Calculated properties

Task: estimate the r2SCAN meta-GGA result for Au$_{3}$VTe$_{4}$ (P$\bar{4}$3m, cubic) (remark: without LO-TO splitting).
Answer: maximum zone-center phonon frequency (no LO-TO splitting) 245 1/cm

Q: What does HSE06 hybrid DFT give for AuCuGa$_{2}$Se$_{4}$ (I$\bar{4}$, tetragonal)?
A: The calculated E$_{g}$ (direct) is 0.881 eV and the m$_{h}$* (harmonic average over directions) is 0.242 m_e.

Q: What does PET-MAD-S 1.6 (machine-learned potential) give for BaCdAl$_{2}$Si (Imm2, orthorhombic) (remark: without LO-TO splitting)?
A: The maximum zone-center phonon frequency (no LO-TO splitting) is 331 1/cm.

Task: estimate the HSE06 hybrid DFT result for L21 MnFe$_{2}$Ge.
Answer: net magnetic moment μ 2.47 μB/atom
Experimentally, MnFe2Ge (alloy, P63/mmc) has a saturation moment per atom of 1.275 μB (10 K, SQUID magnetometry up to 5 T).